| Formula | Space group | System | Method | Remark | Result | lab value |
|---|---|---|---|---|---|---|
| GeSSe | P3m1, No. 156 | - | PBE+D3(BJ) | - | formation energy per atom -0.24 eV/atom | - |
| calcite-type LuBO3 | - | -1% (0001) biaxial strain | PBEsol | - | CBM effective mass 0.48 m_e | - |
| FeNi3B2 | Fmm2, No. 42 | under uniaxial strain of +3% in the [010] direction | PET-OMat-S (machine-learned potential) | not the ground state | strain energy 6.706 meV per atom; uniaxial stress (tension positive) 7.848 GPa | - |
| AgAuI2 | P3m1, No. 156 | - | PBE+D3(BJ) | - | volume 30.4 Å³/atom | - |
| Sb2FeGaO6 | R3, No. 146 | - | PBEsol+U | - | total magnetic moment per atom 0.50 μB/atom | - |
| TiMoC | I-4m2, No. 119 | +1% (001) biaxial strain | PBE | - | DOS near E_F (about ±0.2 eV) 0.572 states/eV per atom; strain energy 3.099 meV per atom; mean in-plane stress σ_∥ (positive = tensile) 3.990 GPa | - |
| α-PbSnF4 | P4/nmm | - | rVV10 | - | CBM effective mass 0.67 m_e | - |
| Bi2Te2S | - | sheet | HSE06 | - | calculated minimum direct band gap 1.773 eV | - |
| Hf2TiSe4Te2 | P3m1 | +0.8% biaxial strain in the (0001) plane | r2SCAN+D3(BJ) | - | perpendicular strain ε_⊥ along the (0001) normal -0.368 % | - |
| ZnB4Ge | Pmmm, No. 47 | under 9 GPa pressure | PBEsol | - | DOS near E_F (about ±0.2 eV) 0.186 states/eV per atom | - |
| LiCaTiH6 | F-43m, No. 216 | lattice parameters set to LiSrTiH6 values | PBE | - | average distance from each atom to its closest neighbor 1.970 angstrom; average Ca-site bond length (12 nearest neighbors) 2.713 angstrom | - |
| BaSrIrO4 | I4mm, No. 107 | - | PBEsol | - | lattice constant a 3.933 angstrom; c lattice constant 12.88 angstrom; mass per unit volume 8.019 g/cm³; average distance from each atom to its closest neighbor 2.149 angstrom | - |
| Cs2SnClI5 | I4mm, No. 107 | under 4 GPa pressure | PBE | - | volume 36.6 Å³/atom | - |
| 3C-SiC | - | - | PBE+rVV10L | - | calculated minimum direct band gap 4.496 eV | smallest direct gap 5.8 eV (3C, X5v-X1c critical point transition, assigned with band calculation, reflectivity) |
| Ti5Ge3 | P6_3/mcm, No. 193 | - | PBE | - | formation energy per atom -0.70 eV/atom | formation enthalpy -558 kJ/mol (give or take 0.052, by the third law with an estimated entropy, at 298 K, by Knudsen effusion mass spectrometry) |
| CoNi2Al2 | Imm2, No. 44 | - | MACE-MPA-0 (machine-learned potential) | - | volume 12.0 Å³/atom | - |
| BaFe2S4 | I4/m, No. 87 | under uniaxial strain of -1% in the [001] direction | LDA | - | strain energy 1.273 meV per atom; uniaxial stress (tension positive) -2.035 GPa | - |
| Ag5PS4Cl2 | Amm2 | -0.8% biaxial strain in the (010) plane | PBE | - | lattice constant a 7.387 angstrom; unit cell dimension b 11.32 angstrom; c lattice constant 6.302 angstrom; mass per unit volume 4.851 g/cm³; average distance from each atom to its closest neighbor 2.351 angstrom; shortest Cl–neighbor distance in the first coordination shell 2.614 angstrom | Ag5PS4Cl2 (Amm2): a = 7.409, b = 11.143, c = 6.258 Å (diffraction, on the paper's own axes) |
| NiSe | - | atomically thin sheet | PBEsol | without LO-TO splitting | highest phonon wavenumber at q = 0 (without LO–TO splitting) 278 cm^-1 | - |
| RuCoNi2Si8 | R3m, No. 160 | under 6 GPa pressure | PBEsol | - | lattice constant a 3.762 angstrom; c lattice constant 37.72 angstrom; mass per unit volume 5.410 g/cm³; average distance from each atom to its closest neighbor 2.288 angstrom | - |
| In2Ga5As7 | R3m, No. 160 | - | PBE | - | volume 25.4 Å³/atom | - |
| half-Heusler HfNiSn | - | under uniaxial strain of -4.5% in the [111] direction | r2SCAN | - | volume 18.2 Å³/atom | unstrained HfNiSn (F-43m): volume 18.77 Å³/atom (diffraction) |
| ordered GaP0.5As0.5 | P3m1, No. 156 | - | PBEsol0 | - | calculated minimum direct band gap 2.509 eV | GaP0.5As0.5 (alloy, F-43m): smallest direct gap 2.04 eV (polycrystal, 1e+17 carriers per cm³, 300 K, electroreflectance) |
| sulvanite-type Cu3TaS4 | P-43m, No. 215 | - | PBE | - | volume 21.5 Å³/atom | - |